Computed values

compound; space group; system; theory; remark; result; experimental value
W2S3Se; P3m1; -; rev-vdW-DF2; -; atomic volume 18 Å^3/atom; -
CuO2Sr; Cmcm; biaxially strained by -1% in the (001) plane; PET-OMAD-S (machine-learned potential); -; atomic volume 14 Å^3/atom; -
Cd5S2Se2Te; I-4m2; -4.5% [001] uniaxial strain; PBEsol+D3; -; lowest Γ-point phonon frequency excluding acoustic modes (imaginary reported as negative) 15.35 cm-1; -
AsCaIMg; Pmm2; -; MS2; doubtful: it includes the strain energy of another functional's geometry; E_form -1.0 eV/atom; -
As2LaRu3; P6/mmm; biaxially strained by +1.6% in the (0001) plane; LAK; -; density of states N(E) averaged over approximately E_F ± 0.2 eV 0.580 states/eV per atom; -
AgMgSb; F-43m; -; r²SCAN; -; density of states N(E) averaged over approximately E_F ± 0.2 eV 0.124 states/eV per atom; -
ordered Sn0.5Si0.5O2; Cmmm; -4.5% biaxial strain in (100), no Poisson relaxation; MACE-MPA-0 (machine-learned potential); without LO-TO splitting; highest Γ-point phonon frequency 957 cm-1; -
L11 CuNi; -; -; r²SCAN; -; "mean magnitude of the group velocity on the Fermi surface 4.019 10⁵ m/s; highest spin moment of any atom 0.533 μB"; -
AuCuTe; Cmcm; -; PBEsol; -; density of states N(E) averaged over approximately E_F ± 0.2 eV 0.223 states/eV per atom; -
ordered InSe0.75S0.25; P3m1; -; PBE+D3(BJ); -; electron effective mass m* 0.08 mₑ; -
Cs2TaNbO6; Fm-3m; -; PBE0@PBE; -; calculated band gap E_g 3.9 eV; -
Se2V; -; atomically thin sheet; PBEsol; -; "spin polarization around the Fermi energy -8.94 %; average in-plane Young's modulus of the sheet 77.54 N/m"; -
InN6Sc4Y; Cm; biaxially strained by +2% in the (100) plane; PBEsol; -; atomic volume 12 Å^3/atom; -
CGe5Si4Sn2; P1; under +3% shear between [001] and [010]; PET-OMAD-S (machine-learned potential); -; "E_strain 2.595 meV atom⁻¹; shear stress τ 1.284 GPa"; -
Al2GeO7Si; Cm; -; rigid-ion Morse (force field); -; atomic volume 10 Å^3/atom; -
CuInSe2; Pmn2_1; biaxially strained by +1% in the (010) plane; PBE; -; atomic volume 26 Å^3/atom; unstrained CuInSe2 (I-42d): volume = 24.26 Å³/atom (diffraction)